Simulation summary

Calculations on GaAlAs2 (space group P3m1) (+1.5% biaxial strain in the (0001) plane, other dimensions held) with optPBE-vdW yield a calculated minimum direct energy gap of 0.343 eV.

With HSE06+D3(BJ), we obtain for Zr2PbGeS6Se2 (space group Cm) (at 3 GPa) a calculated band gap Eg of 0.9 eV.

With PBEsol, we obtain for Ba2CN2Cl2 (space group C2/m) a G_VRH of 12.62 GPa, a polycrystalline Young's modulus (Hill) of 34.25 GPa, a frequency of the highest optical mode at Γ in the computed cell of 1996 cm⁻¹, a Poisson's ratio (Hill) of 0.357, a vL (polycrystal) of 3.861 km s⁻¹ and a vt (polycrystal) of 1.819 km s⁻¹.

Calculations on VCrB (space group Ima2, orthorhombic) with LAK (remark: doubtful: it includes the strain energy of another functional's geometry) yield an E_f of -0.3 eV/atom.

Calculations on In4AlBi3Sb2 (space group C2, monoclinic) with vdW-DF-cx yield a calculated band gap Eg of 0.0 eV.

Calculations on LiInS2 (space group P-4m2) with r2SCAN yield a mean atomic volume of 23 Å³ per atom. As measured, LiInS2 (Pna21) has a volume of 22.43 Å³/atom (diffraction).

With sX-LDA, we obtain for Na2H2ClF3 (space group Pm, monoclinic) (under biaxial strain of +4.5% in the (001) plane) a calculated band gap Eg of 5.6 eV.

With HSE06, we obtain for Al2Se5 (space group I4/m, tetragonal) (+1% biaxial strain in (001), no Poisson relaxation) a calculated minimum direct energy gap of 2.546 eV.

Calculations on In2Ga2AsP2Sb (space group P2, monoclinic) (under biaxial strain of +2% in the (100) plane) with PBEsol (remark: without LO-TO splitting) yield a highest Γ-point phonon frequency of 302 cm⁻¹.

With r2SCAN, we obtain for BaCa2O3 (space group Immm, orthorhombic) an effective mass of electrons of 0.61 m0.

Calculations on Ti3Cu (space group Pm-3n, cubic) with HSE06 yield a near-Fermi-level density of states (DOS, window half-width ≈ 0.2 eV) of 0.557 states/eV per atom.

Calculations on TaPd2Al (space group P4/mmm, tetragonal) (+2% biaxial strain in (001), no Poisson relaxation) with MS2 yield a near-Fermi-level density of states (DOS, window half-width ≈ 0.2 eV) of 0.647 states/eV per atom and an average vF of 5.165 10⁵ m/s.

With r2SCAN, we obtain for magnesium metastannate (space group Cmcm, orthorhombic) a mean atomic volume of 11 Å³ per atom.

Calculations on Ta2NbNi (space group P4/mmm, tetragonal) with MACE-MPA-0 (machine-learned potential) yield an E_f of -0.1 eV/atom.

Calculations on YAsO3 (space group R3m, rhombohedral) with TASK (remark: doubtful) yield a directionally averaged hole effective mass (harmonic mean) of 3.530 m0.

With PBEsol, we obtain for Cs2K2SSe (space group R3m, rhombohedral) an ε∞ (isotropic average) of 3.478, an isotropically averaged refractive index n(λ → ∞) of 1.865 and a double refraction (ne − no) of 0.000.

Calculations on BaSrMgP2 (space group Cm, monoclinic) with PBEsol (remark: doubtful) yield a static dielectric constant κ of 16.

Calculations on SrYAgTe3 (space group Cmcm, orthorhombic) with PBEsol yield a vt (polycrystal) of 1.474 km s⁻¹ and a Debye temperature ΘD from the average sound velocity of 159.6 K.

Calculations on beta-MoB (space group Cmcm) (+3.6% biaxial strain in the (100) plane, other dimensions held) with r2SCAN yield a near-Fermi-level density of states (DOS, window half-width ≈ 0.2 eV) of 0.471 states/eV per atom, an average vF of 5.712 10⁵ m/s, an E(ε) − E(0) of 58.71 meV per atom and a mean in-plane stress σ∥ (positive = tensile) of 23.31 GPa.

With LDA, we obtain for rock salt indium(III) phosphide a near-Fermi-level density of states (DOS, window half-width ≈ 0.2 eV) of 0.554 states/eV per atom and an average vF of 7.560 10⁵ m/s.

Calculations on MgCu2In (space group Fm-3m) with r2SCAN yield a mean atomic volume of 16 Å³ per atom.

With r2SCAN+D3(BJ)-ATM, we obtain for ZnCd2C3N6 (space group C2/m, monoclinic) a static dielectric constant κ of 13.

With r2SCAN, we obtain for AlB2-type scandium diboride (+1.6% biaxial strain in (0001), no Poisson relaxation) a lowest optical phonon frequency at Γ (imaginary shown as negative) of 399.4 cm⁻¹.

With r2SCAN, we obtain for Rh3Zn2Sb (space group P-3m1) a c-axis resistivity scaling figure of merit (ρ0λ) of 14.62 10⁻¹⁶ Ω m².

Calculations on V2MoW (space group Pmmm, orthorhombic) with r2SCAN+SOC yield a near-Fermi-level density of states (DOS, window half-width ≈ 0.4 eV) of 0.914 states/eV per atom and a ΔE_mix vs. Cmmm VMo and Cmmm VW of 1.187 meV per atom.

Calculations on TlMgBiBr6 (space group P312, trigonal) with LAK yield an E_f of -1.3 eV/atom.

Calculations on GaAl3N4 (space group C2/m) with PET-OMat-S (machine-learned potential) yield a mean atomic volume of 9 Å³ per atom.

Calculations on Bi2Sb2S3Se3 (space group R3m, rhombohedral) with r2SCAN+D3(BJ) (remark: doubtful) yield a directionally averaged hole effective mass (harmonic mean) of 0.985 m0.

With r2SCAN+D3(BJ), we obtain for Hf2TiSe4S2 (space group C2/m, monoclinic) (remark: doubtful: differences from other cells or methods may come from unequal k-meshes, smearings or other settings) a lowest optical phonon frequency at Γ (imaginary shown as negative) of -52.19 cm⁻¹.

Calculations on SnGe3O6 (space group R3, rhombohedral) with HLE16 yield an ε∞ (isotropic average) of 3.690, an isotropically averaged refractive index n(λ → ∞) of 1.921 and a double refraction (ne − no) of -0.149.

With PBEsol, we obtain for TiRhBi (space group F-43m, cubic) (remark: without LO-TO splitting) a highest Γ-point phonon frequency of 211 cm⁻¹.

With r2SCAN+rVV10, we obtain for Ni2CuZn5 (space group I4/mmm) an E_f of -0.2 eV/atom.